B3LYP run on Cu₂ZnTiS₂Se₂ (space group Fmm2, no. 42) finished: calculated band gap = 1.67 eV
HSE06 run on AlY₂LuO₆ (space group P3m1, no. 156) finished: calculated band gap = 4.81 eV
M08-SO run on Li₃PTeSe₃ (space group Cm, no. 8), biaxial ε_∥ = +0.75%, (100) plane finished: calculated band gap = 4.48 eV
r2SCAN run on MgZn₂O₃ (space group P3m1, no. 156) finished: calculated band gap = 1.76 eV [expt.: MgZn2O3 (alloy, P63mc): band gap = 3.99 eV (film, optical transmission)]
PBEsol run on GaPOS₃ (space group P1, no. 1) finished: calculated band gap = 2.83 eV
PBEsol run on Pb₄SSe₂Te (space group R3m, no. 160) finished: calculated band gap = 0.29 eV
LDA run on YSc₂GaN₄ (space group Cmmm, no. 65), biaxial ε_∥ = -0.8%, (001) plane finished: calculated band gap = 0.34 eV
TASK run on LiZrNO (space group Pmmn, no. 59) finished: calculated band gap = 2.66 eV
HSE06 run on Na₂SnMg₂Te₄ (space group C2/m, no. 12) finished: calculated band gap = 1.18 eV
evGW0@PBEsol run on YSeO3F (space group P21/m), -1.5% uniaxial strain along [100] finished: calculated band gap = 6.75 eV
r2SCAN+SOC run on CaCu₂Zn₃ (space group P6/mmm, no. 191) finished: calculated band gap = 0.00 eV
LDA (VWN) run on Na₂ThP₂ (space group P3̄m1, no. 164), uniaxial strain ε = +4.5% along [0001] finished: calculated band gap = 1.28 eV
OFR2 run on V4AuC2S (space group P-6m2) finished: calculated band gap = 0.00 eV
HSE06 run on RbSnH (space group P2₁/m, no. 11) finished: calculated band gap = 0.94 eV
r2SCAN run on In₄NAs₂Bi (space group R3m, no. 160) finished: calculated band gap = 0.00 eV
LDA run on AsFCl2 (space group Cm), at 1.5 GPa finished: calculated band gap = 2.92 eV
HSE06 run on Hg₇Se₄Te₃ (space group R3m, no. 160), in the Pb₇Se₄Te₃ lattice finished: calculated band gap = 0.00 eV
HSE06 run on Hf₃PbC (space group Cmcm, no. 63) finished: calculated band gap = 0.00 eV
revM06 run on alpha-cristobalite GeO2 (space group P41212), -1.5% biaxial strain in the (100) plane finished: calculated band gap = 7.64 eV [expt.: unstrained GeO2 (rutile, P42/mnm): band gap = 4.68 eV]
r2SCAN+D3(BJ)-ATM run on Cs₃Bi₃Te₂SSe₃ (space group Cm, no. 8) finished: calculated band gap = 1.32 eV
HSE06 run on Au₂PdInSb (space group P3m1, no. 156) finished: calculated band gap = 0.00 eV
AM05 run on WNbMoAl (space group P4mm, no. 99), in the TiNbMoAl lattice finished: calculated band gap = 0.00 eV
AM05 run on Al₂Rh (space group C2/m, no. 12) finished: calculated band gap = 0.00 eV
optB88-vdW run on TiS₂ (space group I4/m, no. 87) finished: calculated band gap = 0.34 eV [expt.: TiS2 (C6, P-3m1): optical gap = 0.7 eV (298 K, Ti1+xS2, x near 0)]